Ta5NbN6 (space group Cm), +3% strain applied along the [100] axis by DFT-PBEsol => average volume per atom 11.4 Å³ per atom
VTi3Si2Ge2 (space group Pm), biaxial ε_∥ = +1.2%, (010) plane by DFT-PBE => electronic DOS in a window of about ±0.2 eV centered on the Fermi energy 0.541 states/eV per atom
SbTaCl8 (space group Cmmm) by RPBE => calculated minimum direct band gap 1.214 eV
L10 PtPd, biaxial ε_∥ = +0.75%, (001) plane by PET-OMat-S (machine-learned potential) => lowest q = 0 optical phonon frequency ν_opt (minus sign if imaginary) 140.8 cm-1
1T-vanadium(IV) sulfide (space group P-3m1), same cell size and shape as PtS2 by TPSS => electronic DOS in a window of about ±0.2 eV centered on the Fermi energy 0.957 states/eV per atom, average band velocity magnitude at E_F 1.816 10⁵ m/s, degree of spin polarisation around E_F 84.96 %, maximum site-projected spin moment 1.252 μ_B
SnGeSiN4 (space group Pm), biaxial ε_∥ = +4.5%, (100) plane by PBE0@PBE => calculated energy band gap 2.93 eV
Ti2AlN3 (space group P63mc) by MACE-MPA-0 (machine-learned potential) => lowest q = 0 optical phonon frequency ν_opt (minus sign if imaginary) 84.00 cm-1
Ga2SeS, sheet, +1% biaxial strain in its plane by DFT-PBEsol (remark: doubtful) => ionization energy 6.16 eV
cadmoselite (cadmium(II) selenide) by PBE+D3(BJ) => calculated minimum direct band gap 0.635 eV [experimental value: band gap 1.75 eV (hexagonal)]
S (elemental sulfur) (space group P3221), biaxial ε_∥ = +1.5%, (0001) plane by rev-vdW-DF2 => calculated energy band gap 1.89 eV [experimental value: unstrained S (orthorhombic, Fddd): band gap 2.6 eV]
Ti2MoWCN (space group Imm2), biaxial ε_∥ = +1.5%, (001) plane by rSCAN => average volume per atom 12.7 Å³ per atom
RuPt (space group P4/mmm), biaxial ε_∥ = +1.6%, (001) plane by DFT (LDA) => average volume per atom 14.0 Å³ per atom
BaAlGe (space group P-6m2) by DFT-PBEsol => bulk modulus B 48 GPa
MgSc2Ga2 (space group P4/mbm), biaxial ε_∥ = +1%, (001) plane by DFT (LDA) => electronic DOS in a window of about ±0.2 eV centered on the Fermi energy 0.732 states/eV per atom
NbSiC2 (space group Pm), biaxial ε_∥ = +1.2%, (001) plane by DFT-PBEsol => calculated energy band gap 0.00 eV
Ge3Si2C3 (space group Pm), +1.6% biaxial strain in the (100) plane by DFT (LDA) => electronic DOS in a window of about ±0.2 eV centered on the Fermi energy 0.038 states/eV per atom
ordered Cd0.2Zn0.8S (space group I-4m2) by PET-OMAD-S (machine-learned potential) => average volume per atom 20.2 Å³ per atom
ordered Hf0.2Zr0.8N (space group Immm) by DFT-PBEsol => average volume per atom 11.7 Å³ per atom
Fe2CoPt3Ni2 (space group Cmmm) by SevenNet-0 (machine-learned potential) => Voigt–Reuss–Hill shear modulus 59.15 GPa, E_VRH 158.1 GPa, Hill-averaged Poisson ratio 0.336, polycrystalline longitudinal sound velocity 4.124 km/s, polycrystalline transverse sound velocity 2.049 km/s, elastic-constant Debye temperature T_D 292.2 K
TiPtSi (space group Pnma), biaxial ε_∥ = -2.4%, (100) plane by DFT-r2SCAN => average volume per atom 14.4 Å³ per atom
Sb2AlFeO6 (space group Pmm2) by DFT-PBEsol (remark: not the ground state; doubtful: the gap is so narrow that the bands may be inverted) => directionally averaged hole effective mass (harmonic mean) 0.376 m_e
VZrC2 (space group P4/mmm) by DFT-PBE => calculated energy band gap 0.00 eV
BaSrZr2O6 (space group Amm2), +2.25% shear deformation between [100] and [010] by DFT-PBEsol => average nearest-neighbor distance ⟨d_NN⟩ 2.212 Å, minimum first-shell coordination distance d_min of Ba 2.900 Å, longest Ba bond length in the first coordination shell 3.035 Å
LuScF6 (space group P-3m1) by DFT-PBE => lowest q = 0 optical phonon frequency ν_opt (minus sign if imaginary) -45.14 cm-1
ordered Mg0.5Zn0.5O (space group P4/mmm) by DFT (LDA) => directionally averaged hole effective mass (harmonic mean) 0.733 m_e
IrAl2 (space group I4/mmm) by DFT-PBEsol (remark: without LO-TO splitting) => highest phonon wavenumber at q = 0 (without LO–TO splitting) 449 cm-1
Mg2GeZnO4 (space group P4/mmm) by MACE-MPA-0 (machine-learned potential) => Voigt–Reuss–Hill shear modulus 50.01 GPa, E_VRH 133.6 GPa, elastic stiffness c11 190.4 GPa, elastic stiffness c12 111.5 GPa, elastic stiffness c13 111.5 GPa, elastic stiffness c33 173.0 GPa
Sr3Ru2O7 (SRO327) (space group I4/mmm) by PET-OMat-S (machine-learned potential) => average volume per atom 13.4 Å³ per atom [experimental value: volume 12.96 Å³/atom (diffraction)]
CuO (copper monoxide) (space group P42/mmc) by vdW-DF-cx => electronic DOS in a window of about ±0.2 eV centered on the Fermi energy 0.565 states/eV per atom, average band velocity magnitude at E_F 2.922 10⁵ m/s
sinoite (disilicon dinitride oxide), biaxial ε_∥ = -1%, (100) plane by DFT-PBEsol => length of lattice vector a 8.964 Å, b-axis length 5.466 Å, unit-cell parameter c 4.819 Å, density 2.818 g/cm3, average nearest-neighbor distance ⟨d_NN⟩ 1.668 Å, minimum first-shell coordination distance d_min of Si 1.634 Å [experimental value: Si2N2O (Cmc21): a = 8.871, b = 5.491, c = 4.85 Å (diffraction, on the paper's own axes); unstrained Si2N2O (sinoite, Cmc21): density 2.84 g/cm³ (calculated from X-ray cell)]
Mo (molybdenum), at 12 GPa by DFT-PBE => calculated energy band gap 0.00 eV [experimental value: Mo (Im-3m) at ambient pressure: band gap 0 eV (a metal, no gap)]
TiN (titanium(III) nitride) (space group P-6m2), same cell size and shape as WN by DFT-PBEsol => electronic DOS in a window of about ±0.2 eV centered on the Fermi energy 0.574 states/eV per atom, average band velocity magnitude at E_F 2.803 10⁵ m/s, degree of spin polarisation around E_F 33.43 %, maximum site-projected spin moment 0.623 μ_B